DFT results

RuCu7 (space group Fm-3m); GFN1-xTB (tight binding); polycrystalline P-wave velocity: 3.752 km/s; polycrystalline shear wave velocity: 1.646 km/s; Debye temperature from elastic wave velocities: 230.3 K
Sn2BiGaSe2S3 (space group Cm); HSE06; calculated min. direct gap: 1.242 eV; median optical transition energy E_med: 3.257 eV
CH4N2Te (space group P2_1/c); HSE06+D3; calculated min. direct gap: 4.258 eV
Re6CoNi (space group P-6m2), on the lattice of Cu6CoNi; LDA; calculated energy band gap: 0.0 eV
Hg3ZnSTe3 (space group R3m); r²SCAN; ΔHf: -0.3 eV/atom
CoPtGeSi (space group Pmc2_1); PBEsol+DMFT; largest screened d-shell local moment in the paramagnetic phase: 0.068 μ_B; largest equal-time local magnetic moment of any d shell: 1.337 μ_B; mass enhancement m*/m: 1.185
CaLaRu4Ge4 (space group P4/mmm), on the lattice of CaLaCo4Ge4; TASK; DOS near EF (about ±0.2 eV): 0.583 states/eV per atom
MgYCu2 (space group P6_3/mmc); r²SCAN; volume: 19 Å^3/atom
BaAgAl2 (space group R-3m); HSE06 (remark: without LO-TO splitting); highest optical phonon frequency at Γ: 275 cm⁻¹
Au4Ag2Li3 (space group C2/m); r²SCAN; calculated energy band gap: 0.0 eV
HfGa2F8 (space group C2/m); HSE06; ΔHf: -3.1 eV/atom
NbRu (space group P4/nmm); r²SCAN; volume: 16 Å^3/atom [measured: NbRu (P4/mmm): volume = 15.88 Å³/atom (diffraction)]
Cs4RbKP2 (space group P-62m); PET-OMat-S (machine-learned potential) (remark: without LO-TO splitting); highest optical phonon frequency at Γ: 130 cm⁻¹
HgAl4As4Se (space group R3m); mBEEF; electron effective mass: 0.14 m0
Ag5Cu3 (space group P2/m), +1.6% biaxial strain in the (001) plane, other dimensions held; HSE06; calculated energy band gap: 0.0 eV
MnGa2 (space group P4/mmm); WC; magnetic moment per atom: 0.5 μB/atom